Task: estimate the r2SCAN+U result for monoclinic sodium chromium chloride (NaCrCl3) (space group C2/c, No. 15).
Answer: formation energy -1.60 eV atom⁻¹

Q: What does PBE give for β-Fe2O(PO4) (space group I4_1/amd, No. 141)?
A: The formation energy is -1.65 eV atom⁻¹.

Q: What does DD-r2SCANH with spin-orbit coupling give for orthorhombic cesium silver niobium sulfide (Cs2AgNbS4) (space group Fddd, No. 70)?
A: The calculated band gap is 3.64 eV.

Q: What does r2SCAN+U give for rhombohedral lithium iron chromium oxide (Li2FeCrO4) (space group R-3m, No. 166)?
A: The largest atom-resolved magnetic moment is 3.99 μ_B, the spontaneous magnetization is 0.00 T and the energy by which FM order is favored over the best competing order is -3 meV per magnetic atom.

As measured, PbWO4 (I41/a) has an optical gap of 4.2 eV (room-temperature reflectance maximum).
Q: What does an optimally tuned hybrid with spin-orbit coupling give for scheelite-type lead tungstate (space group I4_1/a, No. 88)?
A: The calculated band gap is 4.83 eV.

Task: estimate the LDA result for orthorhombic Eu-Ir-Ga-Sn compound EuIrGaSn (space group Amm2, No. 38).
Answer: density 10.97 g/cm^3 and DOS(EF) 1.01 per eV per atom

Q: What does r²SCAN give for hexagonal manganese iridium boride (MnIr2B3) (space group P-62m, No. 189)?
A: The net magnetic moment μ is 0.15 μB/atom.

Q: What does HSE06 give for orthorhombic Pb3(PF6)F5 (space group Amm2, No. 38)?
A: The calculated band gap is 6.36 eV.

Q: What does r²SCAN give for cubic manganese cobalt rhodium silicide (MnCoRhSi) (space group F-43m, No. 216)?
A: The density is 8.35 g/cm^3, the formation energy ΔEcp relative to the most competing phases is 21 meV per atom, the energy of cohesion is 5.11 eV atom⁻¹ and the DOS(EF) is 0.23 per eV per atom.

Q: What does r²SCAN give for tetragonal potassium lithium magnesium telluride (KLiMgTe2) (space group I-4m2, No. 119)?
A: The net magnetic moment μ is 0.00 μB/atom.

Q: What does r2SCAN+U+rVV10 give for orthorhombic WBr2Cl2 (space group Cmmm, No. 65)?
A: The density is 5.10 g/cm^3 and the formation energy ΔEcp relative to the most competing phases is 26 meV per atom.

Q: What does r2SCAN+rVV10 give for orthorhombic ThHgPo3 (space group Cmcm, No. 63)?
A: The net magnetic moment μ is 0.00 μB/atom.

Task: estimate the r²SCAN result for tetragonal Ba3GaS4Cl (space group I4/mcm, No. 140).
Answer: formation energy -2.16 eV atom⁻¹

Task: estimate the r²SCAN result for tetragonal lithium osmium fluoride (Li2OsF6) (space group P4_2/mnm, No. 136).
Answer: net magnetic moment μ 0.00 μB/atom

Q: What does r2SCAN+U give for monoclinic Li2Ni2TeO6 (space group C2, No. 5)?
A: The largest atom-resolved magnetic moment is 1.68 μ_B, the spontaneous magnetization is 0.00 T and the energy by which FM order is favored over the best competing order is -3.3 meV per magnetic atom.

Task: estimate the r²SCAN result for cubic Pd-Mn-Sn compound Pd2MnSn (space group Fm-3m, No. 225).
Answer: bulk elastic modulus 141 GPa

Task: estimate the PBE with independent particles and HSE06's gap, where absorption reaches 1 per μm result for monoclinic promethium oxide (space group C2/m, No. 12) (gap: HSE06, wavelength: 589, thickness: 500) (remark: by direct transitions alone, 0.29 eV above the indirect gap).
Answer: threshold energy hν for an absorption coefficient of 1 per micron 5.53 eV

Task: estimate the r2SCAN+rVV10 result for Ba3Sn2O5(OH)4 (space group C2/m).
Answer: calculated smallest direct band-gap energy Eg,dir 2.71 eV

Task: estimate the PBE result for rhombohedral V2CN (space group R-3m, No. 166).
Answer: density 5.97 g/cm^3, formation energy ΔEcp relative to the most competing phases 122 meV per atom, energy of cohesion 6.70 eV atom⁻¹ and DOS(EF) 0.54 per eV per atom

Task: estimate the r²SCAN result for orthorhombic cobalt iridium phosphide (CoIrP) (space group Pnma, No. 62).
Answer: formation energy -0.32 eV atom⁻¹

Task: estimate the r²SCAN result for NaLi2ScBi2 (space group P-3m1).
Answer: mean atomic volume 22.7 Å³/atom

Q: What does HSE06 give for CaEu2H6 (space group P-62m)?
A: The net magnetic moment μ is 1.56 μB/atom.

Q: What does PBE give for double perovskite Cs2NaBiI6?
A: The calculated smallest direct band-gap energy Eg,dir is 2.37 eV.

Task: estimate the r²SCAN result for monoclinic vanadium tetrafluoride (space group P2_1/c, No. 14).
Answer: maximum altermagnetic spin splitting 0.02 eV, average altermagnetic spin splitting 0.010 eV and E(lowest non-altermagnetic order) − E(lowest altermagnetic order) 0.0 meV per magnetic atom

Task: estimate the r2SCAN+rVV10 result for trigonal calcium zinc manganese nitride (Ca2ZnMn3N4) (space group P3m1, No. 156).
Answer: formation energy -0.72 eV atom⁻¹

Task: estimate the r²SCAN result for monoclinic uranium beryllium silicide (U4BeSi3) (space group Pm, No. 6).
Answer: formation energy -0.27 eV atom⁻¹

Task: estimate the r2SCAN+U result for CrWO3F3 (space group P1).
Answer: modulus of rigidity 51.7 GPa and Young's modulus of elasticity 101 GPa

In the lab, AgBr (Fm-3m) shows a volume of 24.04 Å³/atom (diffraction).
Q: What does r2SCAN+rVV10 give for zinc-blende silver bromide?
A: The mean atomic volume is 29.7 Å³/atom.

Q: What does r2SCAN+rVV10 give for rhombohedral Lu3SeSF5 (space group R3m, No. 160)?
A: The net magnetic moment μ is 0.00 μB/atom.

Experimentally, KTaO3 (perovskite, Pm-3m) has a formation enthalpy of -1408 kJ/mol (powder, calorimetry).
Q: What does r²SCAN give for KTaO3 (space group Ima2)?
A: The formation energy is -2.85 eV atom⁻¹.

Task: estimate the r²SCAN result for tetragonal barium silver silicide (BaAg2Si2) (space group I4/mmm, No. 139) (no spin).
Answer: density 6.24 g/cm^3, energy of cohesion 3.69 eV atom⁻¹ and DOS(EF) 0.354 per eV per atom

Task: estimate the r2SCAN+rVV10 result for orthorhombic TlSn2SbO8 (space group Imm2, No. 44).
Answer: modulus of rigidity 69 GPa and Young's modulus of elasticity 184 GPa